Relaxed structures from a DFT study of Pt on Ti's site in TiO2 (I41/amd)

They can include metastable forms and reference structures, such as a clean host or a free molecule. Learned potentials proposed many of the starting structures, and made any amorphous part.

A periodic cell (O96PtTi47, charge +4, atomic moments summing to 1.8 μB), relaxed in r2SCAN:
144
Lattice="0 -7.5551 9.58 0 7.5551 9.58 -11.3326 -7.5551 0" pbc="T T T"
O -3.762 -2.831 0.784
Ti -7.449 -4.725 1.128
O -5.641 -4.722 1.589
O -1.886 -0.944 1.61
O -11.33 -8.551 3.203
O -7.539 -4.724 3.152
O -3.769 -4.724 3.182
O -3.776 -0.931 3.187
Ti -9.426 -8.505 3.591
Ti -9.309 -4.726 3.641
Ti -5.616 -4.726 3.606
Ti -1.905 -0.951 3.591
Ti -5.667 -0.948 3.587
O -9.501 -6.601 3.978
O -5.663 -6.612 3.996
O -5.663 -2.838 3.996
O -1.903 -2.838 4.006
O -1.827 0.953 3.978
O -9.421 -8.493 5.584
O -9.397 -4.722 5.57
O -5.649 -4.725 5.581
O -1.861 -4.726 5.59
O -5.66 -0.947 5.581
O -1.901 -0.94 5.585
O -1.929 2.83 5.571
Ti -9.427 -10.397 5.979
Ti -9.429 -6.63 5.994
Ti -5.662 -6.619 5.981
Ti -9.444 -2.824 5.989
Ti -5.674 -2.83 5.981
Ti -1.911 -2.838 5.977
Ti -5.651 0.935 5.979
Ti -1.879 0.931 5.989
O -11.328 -6.594 6.393
O -7.55 -6.609 6.382
O -3.769 -6.622 6.392
O -11.331 -2.852 6.393
O -7.554 -2.839 6.381
O -3.772 -2.827 6.393
O 0.001 -2.775 6.395
O -3.773 0.948 6.381
O -9.455 -10.451 7.991
O -9.444 -6.616 7.971
O -5.666 -6.628 7.975
O -1.875 -6.552 7.991
O -1.879 -2.893 7.992
O -9.448 -2.835 7.97
O -5.67 -2.821 7.975
O -5.66 0.927 7.974
O -1.881 0.942 7.97
O -1.885 4.723 7.971
Ti -0.005 -2.707 8.322
Ti -7.549 -10.379 8.38
Ti -11.33 -6.582 8.363
Ti -7.547 -6.616 8.382
Ti -3.783 -6.623 8.38
Ti -7.554 -2.836 8.38
Ti -3.79 -2.82 8.381
Ti -7.542 0.929 8.381
Ti -3.777 0.944 8.381
Ti -0.002 4.69 8.363
O -11.331 -12.278 8.848
O -7.574 -8.504 8.777
O -3.763 -8.497 8.778
O -7.562 -4.726 8.777
O -3.832 -4.722 8.769
O -7.575 -0.947 8.776
O -3.764 -0.944 8.777
O -0.001 -0.935 8.813
O -3.776 2.834 8.776
O -0.002 2.832 8.79
O 0 6.598 8.812
O -11.331 -14.176 10.413
O -11.33 -10.383 10.413
O -7.557 -10.392 10.364
O -11.328 -6.6 10.38
O -7.56 -6.616 10.364
O -3.768 -6.61 10.365
O -11.329 -2.847 10.379
O -7.562 -2.836 10.364
O -3.769 -2.833 10.364
O -7.552 0.941 10.363
O -3.761 0.944 10.364
Ti -3.874 -4.72 10.708
Pt -11.329 -12.279 10.774
Ti -7.546 -8.502 10.774
Ti -3.776 -8.498 10.775
Ti -11.329 -8.42 10.849
Ti -11.328 -4.723 10.804
Ti -7.583 -4.727 10.758
Ti -11.326 -1.027 10.849
Ti -7.545 -0.951 10.773
Ti -3.777 -0.939 10.774
Ti -3.741 2.835 10.758
O -9.436 -12.281 11.133
O -1.892 -4.723 11.134
O -9.441 -8.503 11.19
O -5.663 -8.502 11.176
O -9.448 -4.724 11.188
O -5.686 -4.723 11.168
O -9.44 -0.941 11.188
O -5.663 -0.945 11.176
O -1.886 -0.948 11.19
O -1.88 2.833 11.189
O -11.33 -12.278 12.701
O -3.791 -4.724 12.734
O -11.33 -8.453 12.783
O -7.553 -8.516 12.767
O -11.331 -4.724 12.774
O -7.561 -4.725 12.761
O -3.776 -0.961 12.767
O -7.553 -0.934 12.766
Ti -9.428 -8.497 13.171
Ti -9.448 -4.722 13.182
Ti -5.717 -4.723 13.186
Ti -2.023 -4.721 13.221
Ti -5.667 -0.946 13.168
Ti -1.906 -0.943 13.171
Ti -1.886 2.829 13.181
O -9.503 -10.4 13.558
O -9.43 -6.609 13.586
O -5.67 -6.611 13.575
O -9.431 -2.836 13.585
O -5.673 -2.837 13.575
O -1.831 -2.846 13.558
O -1.901 0.943 13.585
O -9.421 -8.507 15.165
O -9.462 -4.722 15.171
O -5.671 -4.724 15.161
O -1.9 -0.955 15.165
O -5.659 -0.947 15.161
Ti -9.415 -6.612 15.557
Ti -5.662 -2.829 15.561
Ti -1.893 -2.818 15.574
Ti -1.898 0.949 15.559
O -11.329 -6.672 15.976
O -7.555 -6.62 15.972
O -7.558 -2.825 15.972
O -3.777 -2.838 15.962
O -9.451 -6.554 17.572
O -5.663 -2.82 17.555
Ti -11.328 -6.74 17.903
Ti -3.784 -2.831 17.963
O -7.501 -4.725 18.347

A periodic cell (O96PtTi47, charge -2), relaxed in r2SCAN:
144
Lattice="0 -7.5551 9.58 0 7.5551 9.58 -11.3326 -7.5551 0" pbc="T T T"
O -3.768 -2.846 0.795
Ti -7.575 -4.773 1.253
O -5.666 -4.737 1.61
O -1.884 -0.912 1.589
O -9.388 -4.999 1.73
O -7.518 -4.663 3.229
O -3.769 -4.708 3.183
O -3.765 -0.899 3.176
O 0 -0.936 3.168
Ti -9.462 -8.478 3.589
Ti -5.663 -4.698 3.602
Ti -1.871 -0.928 3.588
Ti -9.46 -4.685 3.655
O -9.481 -6.587 4.035
O -5.676 -6.595 4
O -5.624 -2.81 4.009
O -1.891 -2.81 3.98
O -1.852 0.968 4.037
O -9.419 -8.485 5.575
O -9.393 -4.707 5.635
O -5.676 -4.705 5.587
O -1.887 -4.704 5.565
O -5.65 -0.932 5.584
O -1.912 -0.93 5.575
O -1.939 2.847 5.637
Ti -9.476 -10.364 5.993
Ti -9.446 -6.599 6.006
Ti -5.678 -6.596 5.982
Ti -9.418 -2.803 5.997
Ti -5.634 -2.817 6.001
Ti -1.848 -2.815 5.992
Ti -1.887 0.95 6.009
O -11.331 -10.322 6.326
O -11.331 -6.6 6.396
O -7.554 -6.615 6.406
O -3.799 -6.586 6.366
O -11.331 -2.825 6.358
O -7.526 -2.798 6.412
O -3.768 -2.836 6.407
O -3.778 0.941 6.407
O -1.911 -6.672 7.906
O -9.445 -10.362 7.967
O -9.432 -6.623 7.991
O -5.663 -6.619 7.972
O -9.427 -2.867 7.968
O -5.646 -2.864 7.995
O -1.883 -2.807 7.964
O -5.668 0.935 7.974
O -1.898 0.931 7.992
O -1.903 4.684 7.969
O -11.33 -12.307 8.37
Ti -7.584 -10.426 8.397
Ti -11.33 -6.647 8.407
Ti -7.552 -6.636 8.395
Ti -3.773 -6.621 8.365
Ti -7.539 -2.851 8.382
Ti -3.745 -2.868 8.395
Ti -11.331 -2.842 8.355
Ti -7.559 0.931 8.368
Ti -3.78 0.923 8.396
Ti -11.33 -10.495 8.47
O -0.002 6.541 8.717
O -11.329 -8.48 8.767
O -7.535 -8.524 8.804
O -3.777 -8.518 8.781
O -11.329 -4.738 8.79
O -7.54 -4.742 8.794
O -3.732 -4.747 8.806
O -7.552 -0.964 8.782
O -3.795 -0.968 8.805
O -3.791 2.816 8.795
O -11.329 -14.252 10.104
O -0.002 -2.82 10.311
O -7.617 -10.427 10.395
O -7.549 -6.631 10.379
O -3.857 -6.641 10.351
O -3.718 -2.87 10.395
O -7.566 -2.849 10.374
O -7.482 0.911 10.354
O -3.786 0.926 10.38
O 0 0.936 10.381
O -0.001 4.709 10.356
Ti -0.002 -1.039 10.738
Ti -0.002 6.584 10.7
Ti -7.559 -8.533 10.785
Ti -3.776 -8.511 10.773
Ti -3.761 -4.768 10.832
Ti -7.554 -4.741 10.779
Ti -7.561 -0.962 10.772
Ti -3.777 -0.975 10.787
Ti -3.78 2.818 10.781
Ti 0.001 2.795 10.752
O -5.665 -8.56 11.184
O -9.444 -8.51 11.192
O -9.443 -4.73 11.176
O -5.669 -4.737 11.19
O -5.67 -1.005 11.184
O -1.891 -0.955 11.193
O -9.451 -0.918 11.169
O -1.889 2.824 11.175
O -1.949 -5.005 11.31
Pt -0.001 -5.264 11.388
O -7.536 -8.454 12.76
O -7.565 -4.708 12.763
O -3.818 -4.665 12.809
O -0.001 -1.023 12.795
O -7.569 -0.902 12.756
O -3.799 -0.898 12.761
O 0 2.848 12.76
O -0.003 -4.214 13.126
Ti -9.45 -8.497 13.168
Ti -5.661 -8.485 13.169
Ti -9.451 -4.699 13.165
Ti -5.674 -4.699 13.183
Ti -1.879 -4.692 13.235
Ti -1.884 -0.951 13.167
Ti -5.674 -0.929 13.169
Ti -1.882 2.853 13.163
O -9.434 -6.602 13.546
O -1.899 0.952 13.544
O -9.256 -10.349 13.611
O -5.659 -6.596 13.581
O -9.441 -2.811 13.563
O -5.707 -2.81 13.589
O -2.079 -2.795 13.612
O -9.442 -4.704 15.147
O -9.428 -8.483 15.161
O -5.656 -4.705 15.167
O -5.681 -0.931 15.163
O -1.902 -0.931 15.16
Ti -9.431 -6.597 15.531
Ti -1.903 0.95 15.523
Ti -5.657 -6.598 15.564
Ti -5.693 -2.816 15.579
Ti -1.908 -2.812 15.582
O 0 0.913 15.829
O -7.532 -6.587 15.949
O -7.562 -2.837 15.987
O -3.806 -2.797 15.993
O -9.422 -6.674 17.488
O -5.685 -2.864 17.575
Ti -0.003 1.002 17.819
Ti -3.793 -2.848 17.962
O -7.597 -4.749 18.387

A periodic cell (O96PtTi47, charge -1, atomic moments summing to 1 μB), relaxed in r2SCAN with forces of up to 0.10 eV/Å left:
144
Lattice="0 -7.5551 9.58 0 7.5551 9.58 -11.3326 -7.5551 0" pbc="T T T"
O -3.781 -2.833 0.784
Ti -7.527 -4.724 1.186
O -5.635 -4.72 1.615
O -1.903 -0.975 1.616
O -7.518 -4.725 3.204
O -3.76 -4.723 3.192
O -3.783 -0.944 3.189
O -0.001 -0.949 3.201
Ti -9.443 -8.5 3.594
Ti -9.406 -4.719 3.582
Ti -5.645 -4.722 3.598
Ti -5.667 -0.944 3.594
Ti -1.891 -0.95 3.595
O -9.422 -6.615 3.994
O -5.652 -6.612 4.003
O -5.654 -2.832 4.003
O -1.89 -2.837 4.006
O -1.909 0.938 3.992
O -9.448 -8.496 5.586
O -9.439 -4.718 5.576
O -5.657 -4.721 5.588
O -1.887 -4.724 5.59
O -5.669 -0.944 5.584
O -1.889 -0.946 5.585
O -1.9 2.83 5.577
Ti -9.45 -10.383 5.992
Ti -9.443 -6.605 5.979
Ti -5.663 -6.611 5.987
Ti -9.443 -2.832 5.979
Ti -5.663 -2.832 5.987
Ti -1.888 -2.834 5.993
Ti -1.894 0.944 5.979
O -7.551 -6.608 6.388
O -3.777 -6.611 6.392
O -7.552 -2.833 6.388
O -3.778 -2.829 6.392
O -0.002 -2.835 6.394
O -3.785 0.946 6.388
O -0.002 0.956 6.371
O -0.002 4.712 6.371
O -9.442 -10.376 7.978
O -9.44 -6.602 7.962
O -5.668 -6.614 7.972
O -1.894 -6.626 7.977
O -9.441 -2.844 7.963
O -5.669 -2.831 7.973
O -1.895 -2.819 7.977
O -5.666 0.941 7.973
O -1.894 0.954 7.962
O -1.895 4.711 7.963
Ti -7.557 -10.389 8.381
Ti -7.557 -6.612 8.377
Ti -3.778 -6.611 8.381
Ti -7.557 -2.837 8.378
Ti -3.779 -2.827 8.383
Ti -0.003 -2.798 8.398
Ti -7.556 0.938 8.383
Ti -3.778 0.948 8.378
Ti 0 0.956 8.362
Ti -0.002 4.71 8.362
O -7.557 -8.497 8.784
O -3.776 -8.502 8.784
O -7.555 -4.725 8.785
O -3.783 -4.72 8.776
O -0.002 -4.722 8.785
O -7.557 -0.953 8.785
O -3.776 -0.936 8.785
O -0.001 -0.91 8.751
O -3.778 2.835 8.785
O 0 2.833 8.764
O 0 6.577 8.751
O -11.329 -14.282 10.35
O -0.001 0.974 10.344
O -0.003 4.693 10.344
O -7.529 -10.378 10.36
O -7.554 -6.61 10.363
O -3.808 -6.62 10.361
O -7.554 -2.84 10.364
O -3.805 -2.819 10.362
O -0.005 -2.717 10.35
O -7.53 0.93 10.361
O -3.782 0.951 10.364
Ti -7.554 -8.499 10.777
Ti -3.78 -8.5 10.777
Ti -7.566 -4.725 10.776
Ti -3.808 -4.72 10.765
Pt -0.001 -4.722 10.798
Ti -7.554 -0.952 10.777
Ti -3.78 -0.937 10.778
Ti -0.001 -0.912 10.784
Ti -3.768 2.837 10.776
Ti -0.001 2.834 10.769
Ti 0 6.579 10.784
O -9.344 -12.274 11.197
O -9.431 -8.467 11.195
O -5.667 -8.499 11.19
O -9.449 -4.721 11.191
O -5.698 -4.722 11.196
O -1.99 -4.724 11.197
O -9.431 -0.98 11.196
O -5.667 -0.944 11.19
O -1.903 -0.909 11.196
O -1.885 2.834 11.191
O -7.551 -8.5 12.769
O -7.574 -4.722 12.772
O -3.816 -4.718 12.786
O 0.001 -4.722 12.803
O -7.551 -0.944 12.769
O -3.782 -0.946 12.77
O 0 -0.94 12.781
O -0.001 2.833 12.767
Ti -9.443 -8.494 13.175
Ti -9.453 -4.72 13.181
Ti -5.69 -4.72 13.178
Ti -1.931 -4.726 13.161
Ti -5.667 -0.944 13.174
Ti -1.89 -0.944 13.174
Ti -1.882 2.831 13.181
O -9.421 -10.381 13.574
O -9.442 -6.606 13.586
O -5.678 -6.611 13.583
O -9.444 -2.834 13.586
O -5.68 -2.831 13.583
O -1.909 -2.83 13.575
O -1.888 0.945 13.586
O -9.449 -8.497 15.165
O -9.451 -4.719 15.17
O -5.681 -4.721 15.168
O -5.669 -0.944 15.165
O -1.89 -0.948 15.166
Ti -9.448 -6.609 15.572
Ti -5.673 -6.61 15.567
Ti -5.673 -2.831 15.568
Ti -1.894 -2.839 15.559
Ti -1.887 0.94 15.572
O -7.558 -6.612 15.972
O -7.559 -2.83 15.972
O -3.785 -2.833 15.968
O -0.002 0.949 15.974
O -9.439 -6.626 17.557
O -5.666 -2.831 17.552
Ti -3.778 -2.832 17.957
Ti 0 0.908 17.976
O -7.55 -4.725 18.356

A periodic cell (O96PtTi47, charge +1, atomic moments summing to 0.9 μB), relaxed in r2SCAN:
144
Lattice="0 -7.5551 9.58 0 7.5551 9.58 -11.3326 -7.5551 0" pbc="T T T"
O -3.771 -2.833 0.787
Ti -7.498 -4.723 1.146
O -5.652 -4.721 1.592
O -1.893 -0.95 1.612
O -7.565 -4.721 3.148
O -3.781 -4.721 3.184
O -3.781 -0.953 3.184
O 0 -0.96 3.202
Ti -9.43 -8.498 3.596
Ti -9.407 -4.718 3.617
Ti -5.661 -4.721 3.591
Ti -1.902 -0.95 3.598
Ti -5.666 -0.944 3.592
O -9.431 -6.612 3.995
O -5.677 -6.608 3.993
O -5.677 -2.835 3.994
O -1.896 -2.838 4.004
O -1.899 0.937 3.996
O -9.447 -8.498 5.585
O -9.455 -4.72 5.567
O -5.671 -4.722 5.571
O -1.885 -4.725 5.587
O -5.667 -0.944 5.577
O -1.887 -0.949 5.585
O -1.878 2.831 5.567
Ti -9.431 -10.387 5.988
Ti -9.445 -6.618 5.987
Ti -5.674 -6.611 5.982
Ti -9.443 -2.819 5.986
Ti -5.673 -2.833 5.982
Ti -1.902 -2.84 5.988
Ti -5.658 0.944 5.983
Ti -1.888 0.93 5.986
O -7.56 -6.604 6.391
O -3.782 -6.61 6.387
O -7.559 -2.84 6.391
O -3.782 -2.834 6.388
O 0 -2.836 6.405
O 0 0.943 6.396
O -3.772 0.951 6.391
O 0.001 4.723 6.396
O -9.438 -10.377 7.975
O -9.448 -6.616 7.973
O -5.671 -6.613 7.969
O -1.894 -6.622 7.975
O -9.447 -2.827 7.973
O -5.67 -2.831 7.97
O -1.894 -2.823 7.976
O -5.662 0.942 7.97
O -1.885 0.938 7.974
O -1.884 4.726 7.973
Ti -7.549 -10.377 8.373
Ti -7.555 -6.61 8.379
Ti -3.783 -6.622 8.373
Ti -7.555 -2.837 8.381
Ti -3.784 -2.819 8.375
Ti -0.001 -2.797 8.353
Ti -7.548 0.93 8.375
Ti -3.777 0.949 8.38
Ti 0 0.95 8.377
Ti 0.001 4.716 8.377
O -7.551 -8.496 8.784
O -3.78 -8.503 8.784
O -7.562 -4.724 8.787
O -3.791 -4.721 8.768
O 0.001 -4.722 8.774
O -7.551 -0.951 8.785
O 0.001 -0.953 8.819
O -3.781 -0.938 8.785
O -3.769 2.835 8.787
O 0.001 2.833 8.79
O 0 6.619 8.818
O -7.548 -10.385 10.359
O -7.561 -6.611 10.367
O -3.785 -6.615 10.359
O 0.001 -6.634 10.428
O -7.561 -2.837 10.368
O -3.784 -2.828 10.36
O -0.001 -2.809 10.428
O -7.548 0.939 10.36
O -3.772 0.948 10.368
O 0 0.954 10.376
O 0 4.712 10.376
Ti -3.832 -4.721 10.725
Ti -11.331 -8.452 10.825
Ti -7.55 -8.497 10.774
Ti -3.782 -8.502 10.774
Ti -7.572 -4.725 10.772
Pt 0 -4.721 10.774
Ti -7.55 -0.951 10.774
Ti -3.781 -0.938 10.774
Ti -3.759 2.836 10.772
Ti 0.001 2.833 10.791
Ti -0.001 6.563 10.824
O -9.42 -12.276 11.122
O -1.913 -4.724 11.122
O -9.439 -8.494 11.192
O -5.666 -8.5 11.181
O -9.447 -4.721 11.192
O -5.679 -4.723 11.172
O -9.44 -0.949 11.192
O -5.666 -0.945 11.18
O -1.892 -0.939 11.192
O -1.884 2.832 11.192
O -3.767 -4.722 12.728
O -11.331 -12.276 12.775
O -11.331 -8.483 12.783
O -7.55 -8.489 12.764
O -7.55 -4.722 12.764
O -7.55 -0.952 12.764
O -3.781 -0.936 12.764
O 0.001 2.833 12.773
Ti -9.429 -8.493 13.178
Ti -9.441 -4.718 13.18
Ti -5.67 -4.721 13.171
Ti -1.925 -4.725 13.195
Ti -5.666 -0.944 13.171
Ti -1.901 -0.945 13.177
Ti -1.891 2.829 13.18
O -9.43 -10.38 13.576
O -9.435 -6.605 13.584
O -5.653 -6.608 13.574
O -9.435 -2.832 13.584
O -5.654 -2.835 13.573
O -1.899 -2.831 13.576
O -1.895 0.944 13.584
O -9.446 -8.495 15.165
O -9.448 -4.719 15.167
O -5.662 -4.722 15.152
O -5.666 -0.944 15.156
O -1.886 -0.946 15.165
Ti -9.43 -6.604 15.568
Ti -5.658 -2.833 15.562
Ti -1.887 -2.827 15.567
Ti -1.901 0.943 15.568
O -7.55 -6.61 15.968
O -7.55 -2.833 15.967
O -3.772 -2.84 15.97
O 0.001 0.947 15.984
O -5.661 -2.83 17.549
O -9.438 -6.621 17.556
Ti 0.001 0.908 17.933
Ti -3.777 -2.833 17.959
O -7.541 -4.723 18.348

A periodic cell (O96PtTi47, charge +3, atomic moments summing to 2.7 μB), relaxed in r2SCAN:
144
Lattice="0 -7.5551 9.58 0 7.5551 9.58 -11.3326 -7.5551 0" pbc="T T T"
O -3.764 -2.831 0.784
Ti -7.454 -4.725 1.126
O -5.642 -4.722 1.591
O -1.887 -0.938 1.611
O -11.331 -8.555 3.202
O -7.538 -4.722 3.155
O -3.769 -4.724 3.182
O -3.777 -0.934 3.186
Ti -9.423 -8.504 3.596
Ti -9.307 -4.725 3.637
Ti -5.614 -4.725 3.61
Ti -5.666 -0.946 3.593
Ti -1.906 -0.947 3.594
O -9.5 -6.599 3.977
O -5.663 -6.611 3.996
O -5.663 -2.837 3.997
O -1.903 -2.839 4.009
O -1.828 0.951 3.977
O -9.427 -8.491 5.58
O -9.407 -4.721 5.565
O -5.649 -4.724 5.577
O -1.862 -4.727 5.59
O -5.666 -0.946 5.576
O -1.905 -0.939 5.581
O -1.926 2.829 5.565
Ti -9.425 -10.396 5.981
Ti -9.433 -6.626 5.995
Ti -5.668 -6.619 5.984
Ti -9.443 -2.826 5.991
Ti -5.676 -2.83 5.983
Ti -1.914 -2.836 5.977
Ti -5.654 0.936 5.983
Ti -1.886 0.932 5.991
O -11.331 -6.594 6.396
O -7.553 -6.604 6.387
O -3.771 -6.623 6.397
O -7.556 -2.842 6.386
O -3.772 -2.827 6.398
O -0.001 -2.771 6.398
O -3.775 0.95 6.386
O 0 4.702 6.395
O -9.456 -10.452 7.992
O -9.447 -6.614 7.968
O -5.668 -6.628 7.973
O -1.876 -6.55 7.992
O -1.878 -2.895 7.995
O -9.449 -2.833 7.967
O -5.67 -2.819 7.973
O -5.661 0.927 7.973
O -1.882 0.942 7.967
O -1.884 4.723 7.968
Ti -0.004 -2.704 8.318
Ti -7.545 -10.375 8.379
Ti -11.331 -6.58 8.359
Ti -7.549 -6.613 8.38
Ti -3.787 -6.625 8.378
Ti -7.553 -2.836 8.379
Ti -3.791 -2.819 8.379
Ti -7.54 0.928 8.379
Ti -3.779 0.946 8.378
Ti -0.001 4.69 8.359
O -7.575 -8.503 8.782
O -3.756 -8.498 8.782
O -11.331 -4.723 8.796
O -7.559 -4.724 8.783
O -3.828 -4.723 8.774
O 0 -4.723 8.847
O -11.331 -0.956 8.817
O -7.575 -0.946 8.781
O -3.757 -0.945 8.782
O 0.001 -0.935 8.818
O -3.772 2.833 8.783
O -11.331 -10.385 10.42
O -7.556 -10.39 10.365
O -7.566 -6.615 10.364
O -3.777 -6.612 10.365
O 0 -6.616 10.419
O -7.567 -2.834 10.365
O -3.779 -2.833 10.365
O -7.551 0.942 10.364
O -3.764 0.943 10.365
O 0 0.955 10.38
O 0.001 4.709 10.38
Ti -3.877 -4.721 10.706
Pt -11.331 -12.278 10.775
Ti -7.549 -8.501 10.774
Ti -3.782 -8.5 10.773
Ti -7.585 -4.726 10.758
Ti -7.547 -0.951 10.772
Ti -3.783 -0.94 10.772
Ti -3.745 2.835 10.757
Ti 0.001 2.832 10.804
Ti -11.329 -1.031 10.852
Ti -0.001 -0.86 10.851
O -9.432 -12.281 11.138
O -1.898 -4.723 11.139
O -9.444 -8.508 11.191
O -5.665 -8.502 11.178
O -9.451 -4.724 11.192
O -5.689 -4.724 11.171
O -1.888 -0.955 11.19
O -9.443 -0.936 11.19
O -5.665 -0.946 11.178
O -1.881 2.832 11.193
O -3.793 -4.723 12.736
O 0.001 -4.723 12.7
O -7.554 -8.512 12.766
O -7.562 -4.723 12.761
O -3.777 -0.958 12.766
O -7.553 -0.934 12.766
O 0 -0.892 12.782
O 0.001 2.832 12.775
Ti -9.426 -8.499 13.173
Ti -9.447 -4.722 13.184
Ti -5.718 -4.722 13.19
Ti -2.025 -4.721 13.217
Ti -5.666 -0.946 13.173
Ti -1.908 -0.942 13.176
Ti -1.885 2.831 13.184
O -9.502 -10.398 13.557
O -9.428 -6.608 13.589
O -5.667 -6.61 13.576
O -9.428 -2.835 13.587
O -5.668 -2.836 13.577
O -1.83 -2.847 13.557
O -1.902 0.943 13.587
O -9.427 -8.508 15.161
O -9.471 -4.72 15.169
O -5.684 -4.723 15.157
O -1.904 -0.956 15.16
O -5.666 -0.946 15.156
Ti -9.417 -6.612 15.557
Ti -5.662 -2.83 15.564
Ti -1.896 -2.822 15.574
Ti -1.904 0.948 15.561
O -11.331 -6.676 15.978
O -7.559 -6.621 15.978
O -7.56 -2.824 15.977
O -3.777 -2.843 15.966
O -9.453 -6.549 17.575
O -5.663 -2.818 17.553
Ti -11.328 -6.741 17.898
Ti -3.782 -2.832 17.96
O -7.502 -4.723 18.354

A periodic cell (O48PtTi23, charge +4, net moment 2 μB), relaxed in HSE06 with forces of up to 0.28 eV/Å left:
72
Lattice="0 0 9.58 -7.5551 7.5551 0 -9.4438 -1.8888 4.79" pbc="T T T"
Ti -3.858 2.849 1.131
Ti -7.538 6.53 1.267
O -5.695 2.854 1.622
O -9.448 6.607 1.621
O -7.601 2.745 3.19
O -3.811 2.861 3.187
O -11.316 6.606 3.181
O -7.558 6.567 3.174
Ti -9.506 3.05 3.452
Ti -5.661 -0.963 3.594
Ti -5.747 2.816 3.606
Ti -9.463 6.695 3.557
O -5.554 0.941 3.984
O -1.818 0.988 3.995
O -13.226 4.72 4.009
O -5.688 4.695 4.023
O -9.512 1.001 4.067
O -9.45 4.747 4.069
O -9.46 -0.973 5.573
O -5.679 -0.938 5.581
O -13.244 2.835 5.564
O -5.735 2.796 5.582
O -9.436 6.691 5.59
O -9.492 2.833 5.754
Ti -5.427 0.922 5.899
Pt -9.467 0.93 5.97
Ti -1.787 1.047 5.988
Ti -13.232 4.709 5.988
Ti -5.684 4.687 5.986
O -7.545 0.894 6.125
Ti -9.465 4.955 6.076
O -11.368 0.929 6.413
O -3.694 0.969 6.395
O -15.108 4.713 6.417
O -11.329 4.71 6.396
O -7.586 4.665 6.405
O -9.361 0.896 7.872
O -5.65 0.926 7.902
O -1.848 1 7.992
O -13.224 4.709 7.969
O -5.689 4.692 7.962
O -9.449 4.816 7.987
Ti -3.703 0.925 8.427
Ti -11.525 0.98 8.394
Ti -7.566 4.642 8.36
Ti -15.1 4.68 8.38
Ti -11.357 4.737 8.383
Ti -7.345 0.885 8.545
O -7.58 -0.955 8.793
O -11.281 2.833 8.781
O -7.632 2.784 8.786
O -3.807 2.833 8.806
O -11.325 6.621 8.792
O -7.524 6.567 8.796
O -11.382 4.727 10.348
O -7.465 0.93 10.38
O -3.806 0.939 10.353
O -11.333 0.979 10.356
O -15.123 4.701 10.37
O -7.542 4.696 10.364
Ti -7.509 -1.028 10.805
Ti -7.557 2.839 10.78
Ti -11.396 2.873 10.753
Ti -11.326 6.608 10.781
O -5.665 -0.979 11.212
O -9.41 -0.948 11.211
O -13.24 2.825 11.192
O -9.461 2.946 11.182
O -7.552 -0.911 12.78
O -11.339 2.805 12.764
Ti -9.419 -1.145 13.157
Ti -13.269 2.85 13.174

A periodic cell (O48PtTi23, charge +3, net moment 3 μB), relaxed in HSE06 with forces of up to 0.15 eV/Å left:
72
Lattice="0 0 9.58 -7.5551 7.5551 0 -9.4438 -1.8888 4.79" pbc="T T T"
Ti -3.87 2.842 1.127
Ti -7.544 6.493 1.272
O -5.697 2.835 1.609
O -9.444 6.621 1.622
O -7.587 2.764 3.194
O -3.807 2.842 3.159
O -11.326 6.62 3.173
O -7.56 6.559 3.185
Ti -9.48 3.014 3.534
Ti -5.648 -0.961 3.593
Ti -5.735 2.843 3.613
Ti -9.457 6.682 3.571
O -5.627 0.946 4.004
O -1.83 0.972 3.997
O -13.214 4.72 3.998
O -9.453 4.743 4.041
O -5.68 4.717 4.007
O -9.441 0.95 4.082
O -5.648 -0.951 5.559
O -9.441 -0.941 5.633
O -13.249 2.837 5.559
O -9.443 2.829 5.642
O -5.666 2.836 5.56
O -9.454 6.646 5.58
Ti -5.575 0.931 5.918
Pt -9.449 0.948 5.987
Ti -1.863 0.991 5.989
Ti -13.219 4.719 5.985
Ti -5.664 4.717 5.985
Ti -9.452 4.848 6.063
O -11.362 0.945 6.371
O -7.528 0.937 6.375
O -3.749 0.952 6.398
O -15.111 4.73 6.412
O -11.33 4.721 6.41
O -7.556 4.725 6.414
O -9.446 0.942 7.882
O -5.638 0.922 7.952
O -1.857 0.996 7.983
O -13.221 4.715 7.967
O -5.671 4.701 7.965
O -9.438 4.761 7.976
Ti -7.378 0.906 8.406
Ti -3.712 0.936 8.398
Ti -11.511 0.98 8.406
Ti -15.094 4.705 8.382
Ti -11.35 4.739 8.383
Ti -7.543 4.652 8.367
O -7.585 -0.943 8.787
O -11.291 2.828 8.788
O -7.594 2.804 8.787
O -3.804 2.829 8.793
O -11.307 6.612 8.795
O -7.535 6.59 8.825
O -7.544 0.932 10.344
O -3.796 0.94 10.347
O -11.361 0.957 10.344
O -15.103 4.723 10.359
O -11.354 4.721 10.355
O -7.555 4.69 10.371
Ti -7.523 -0.977 10.774
Ti -7.577 2.786 10.776
Ti -11.363 2.862 10.772
Ti -11.333 6.614 10.771
O -9.434 -0.977 11.209
O -5.67 -0.952 11.197
O -13.219 2.851 11.198
O -9.454 2.884 11.206
O -7.56 -0.907 12.774
O -11.324 2.785 12.771
Ti -9.408 -1.123 13.121
Ti -13.24 2.851 13.172
